| crystal | space group | case | theory | remark | V/N [Å³ per atom] | observed |
|---|---|---|---|---|---|---|
| orthorhombic InBAsP | Pmm2 | - | PET-OMat-S (machine-learned potential) | - | 19.3 | - |
| trigonal InGaAlAs3 | P3m1 | +0.75% uniaxial strain along [11-20] | PBE+D3(BJ) | - | 24.9 | - |
| hexagonal gallium monosulfide | - | - | r2SCAN+D3(BJ) | - | 21.6 | volume 21.57 Å³/atom (diffraction) |
| SrCu2N2 | P2/m | - | SevenNet-0 (machine-learned potential) | - | 14.3 | - |
| trigonal CdCo2SiO6 | P-3m1 | - | GGA-PBEsol | - | 9.9 | - |
| B1 strontium monoselenide | - | - | GGA-PBEsol | - | 29.9 | volume 30.23 Å³/atom (diffraction) |
| W4S7Se | P3m1 | at 0.5 GPa | SevenNet-0+D3(BJ) (machine-learned potential) | - | 17.5 | - |
| indium monoantimonide-I | - | -1% uniaxial strain along [110] | WC | - | 34.1 | unstrained InSb (F-43m): volume 34.12 Å³/atom (diffraction) |
| tetragonal Sr3Zr3In2C2 | P-4m2 | - | LDA | - | 22.4 | - |
| cubic BaSrNiWO6 | F-43m | -1.6% uniaxial strain along [001] | PET-OMat-S (machine-learned potential) | - | 13.2 | - |
| monoclinic ordered Ga0.4Al0.6P0.4As0.6 | Cm | - | GFN1-xTB (tight binding) | - | 22.1 | - |
| orthorhombic ordered In0.5Ga0.5S0.5Te0.5 | Fmmm | at 3 GPa | GGA-PBEsol | doubtful: the k-mesh, or the interpolation on it, may be too coarse | 23.1 | - |